Computed values

GGA-PBEsol predicts that C15 LaPt<sub>2</sub> (No. 227) has a volume of 19.4 Å³/atom. In experiments on LaPt2 (Fd-3m), the volume is 19.58 Å³/atom (diffraction).